First-principles data

compound & symmetry & case & method & remark & result & experiment \\
\hline
columbite-type calcium metaniobate & - & - & HSE06 & - & formation enthalpy -2.97 eV/atom & formation enthalpy -2675.2 kJ/mol (298 K) \\
hexagonal Ga$_{3}$SmK$_{3}$B$_{12}$S$_{12}$I & No. 182 & - & PBEsol & - & cell parameter a 12.936 angstrom; unit-cell parameter c 9.159 angstrom & a = 12.921, c = 9.318 Å (293 K, diffraction) \\
1T-titanium(IV) selenide & - & - & r²SCAN+rVV10, harmonic & without LO-TO splitting & highest phonon wavenumber at q = 0 (without LO–TO splitting) 303 1/cm & - \\
fluorite-type SrCl2 & Fm-3m & - & PET-OMat (a learned potential that was trained on PBE), at its own relaxed structure and not DFT's & - & formation enthalpy -2.48 eV/atom & formation enthalpy -828.4 kJ/mol (298 K) \\
monoclinic Ga$_{2}$BaSi$_{2}$O$_{8}$ & No. 15 & - & revPBE+D3 & - & cell parameter a 13.568 angstrom; lattice parameter b 13.327 angstrom; unit-cell parameter c 8.768 angstrom; β angle 100.72 ° & - \\
cubic zirconium dodecaboride & No. 225 & - & PBE & - & shear modulus of a randomly oriented polycrystal 206 GPa; E$_{iso}$ 477 GPa; isotropic Poisson ratio ν 0.160; C$_{11}$ 435 GPa; C$_{12}$ 133 GPa; C$_{13}$ 133 GPa & C11 443 GPa (low-temperature measurement), C12 129 GPa (low-temperature measurement) \\
thiospinel zinc thiochromite & - & - & revTPSS & - & cell parameter a 9.971 angstrom & a = 9.974 Å (kalininite) \\
cubic caesium silver bismuth chloride & - & - & MS2 & - & shear modulus of a randomly oriented polycrystal 9.66 GPa; E$_{iso}$ 25.9 GPa; isotropic Poisson ratio ν 0.342; C$_{11}$ 43.4 GPa; C$_{12}$ 19.3 GPa; C$_{13}$ 19.3 GPa & C11 42.8 GPa (single crystal, 293 K, Brillouin light scattering), C12 21.2 GPa (single crystal, 293 K, Brillouin light scattering) \\
nickel titanium austenite & - & - & PET-OMATPES (a learned potential that was trained on r²SCAN), at its own relaxed structure and not DFT's & - & average volume per atom 13.3 Å3/atom & TiNi (P21/m): volume 13.70 Å³/atom (diffraction) \\
tetragonal holmium vanadate & No. 141 & - & PBE+D3 & - & shear modulus of a randomly oriented polycrystal 52.0 GPa; E$_{iso}$ 139 GPa; isotropic Poisson ratio ν 0.334; C$_{11}$ 255 GPa; C$_{12}$ 50.4 GPa; C$_{13}$ 86.9 GPa & C11 246.4 GPa \\
cubic Zr-Al compound Zr$_{3}$Al & No. 221 & - & BEEF-vdW & - & C$_{33}$ 149 GPa; C$_{44}$ 76.4 GPa; C$_{66}$ 76.4 GPa & - \\
orthorhombic PdSe2 & Pbca & - & vdW-DF3-opt2 & - & average volume per atom 20.0 Å3/atom & volume 21.20 Å³/atom (diffraction) \\
KH & Fm-3m & - & r²SCAN+D3 & - & calculated smallest valence-to-conduction band separation at the same k-point 3.88 eV & - \\
cubic Ce-In compound CeIn$_{3}$ & No. 221 & - & optB88-vdW & in its own antiferromagnetic order & magnetization M 0.00 μ_B/atom & - \\
orthorhombic zirconium tin sulfide ZrSnS$_{3}$ & No. 62 & - & PBE0 & the highest polar mode's & TO phonon frequency at Γ 342 1/cm & - \\
tetragonal ADA & No. 122 & - & RPBE & of the electrons alone, at long wavelengths & refractive index 1.56; n$_{max}$ − n$_{min}$ 0.0843 & refractive index 1.53 (at 486.1 nm, along c) \\
hcp Zn & P63/mmc & - & PET-OMat, harmonic, on a structure that the potential relaxed and DFT didn't & the same as without the splitting, since it has no polar mode & ω$_{max}$(Γ) with LO-TO splitting 170 1/cm & - \\
rock-salt BaO & Fm-3m & - & HSE06 & - & ε(0) 67.1 & static permittivity 34 (at 248 and 333 K, 600 MHz) \\
Na2Ti3O7 & P21/m & on the r2SCAN structure & HSE06 & - & calculated electronic band gap 4.82 eV & optical gap 3.7 eV (pristine, undoped, UV-vis diffuse reflectance) \\
NH4Cl & P-43m & - & HSE06+D3 & - & shear modulus of a randomly oriented polycrystal 14.8 GPa; E$_{iso}$ 37.5 GPa; isotropic Poisson ratio ν 0.267; C$_{11}$ 48.8 GPa; C$_{12}$ 15.7 GPa; C$_{13}$ 15.7 GPa & - \\
cubic Yb-Cd compound YbCd$_{6}$ & No. 197 & - & r²SCAN+rVV10 & - & cell parameter a 15.476 angstrom & a = 15.638 Å (diffraction) \\
rocksalt silver(I) bromide & - & - & r²SCAN+rVV10 & - & shear modulus of a randomly oriented polycrystal 10.7 GPa; E$_{iso}$ 30.1 GPa; isotropic Poisson ratio ν 0.400; C$_{11}$ 77.3 GPa; C$_{12}$ 36.8 GPa; C$_{13}$ 36.8 GPa & shear modulus 8.7 GPa (treated as isotropic solid), Young's modulus 24.7 GPa, Poisson's ratio 0.399, C11 56.3 GPa (rock-salt, single crystal, 300 K), C12 32.7 GPa (NaCl type, single crystal, 300 K, adiabatic) \\
cubic Ni-Mn-In compound Ni$_{2}$MnIn & No. 225 & - & AM05 & - & magnetization M 1.04 μ_B/atom & saturation moment per atom 1.1 μB \\
cubic boron nitride & No. 216 & - & r²SCAN+D3 & - & ε(0) 6.9 & static permittivity 7.1 (zincblende) \\
Eu & Im-3m & - & rVV10 & in its own antiferromagnetic order & magnetization M 0.00 μ_B/atom & - \\
hexagonal caesium arsenide & No. 185 & - & HSEsol & - & cell parameter a 10.671 angstrom; unit-cell parameter c 11.066 angstrom & a = 10.783, c = 11.147 Å (single crystal, 293 K, single-crystal X-ray diffraction) \\
spinel Mn ferrite & No. 227 & - & LAK & - & C$_{33}$ 222 GPa; C$_{44}$ 85.1 GPa; C$_{66}$ 85.1 GPa & - \\
B4C & Cm & - & rev-vdW-DF2 & - & cell parameter a 8.764 angstrom; lattice parameter b 5.599 angstrom; unit-cell parameter c 5.047 angstrom; β angle 118.78 ° & - \\
CuAl2-type iron digermanide & - & - & r²SCAN+D4 & - & average volume per atom 14.2 Å3/atom & - \\
θ-triiron carbide & - & - & rev-vdW-DF2 & - & cell parameter a 4.987 angstrom; lattice parameter b 6.692 angstrom; unit-cell parameter c 4.442 angstrom & a = 5.084, b = 6.751, c = 4.516 Å (240 K, diffraction, on the paper's own axes) \\
orthorhombic potassium niobium sulfide K$_{4}$Nb$_{2}$S$_{11}$ & No. 29 & on the r2SCAN+rVV10 structure & G₀W₀@HSE06 & - & calculated electronic band gap 3.09 eV & - \\
pyrite-type NiS2 & Pa-3 & - & revPBE+D3 & D3 may have made this false & shear modulus of a randomly oriented polycrystal 60.4 GPa; E$_{iso}$ 154 GPa; isotropic Poisson ratio ν 0.271; C$_{11}$ 190 GPa; C$_{12}$ 73.3 GPa; C$_{13}$ 73.3 GPa & - \\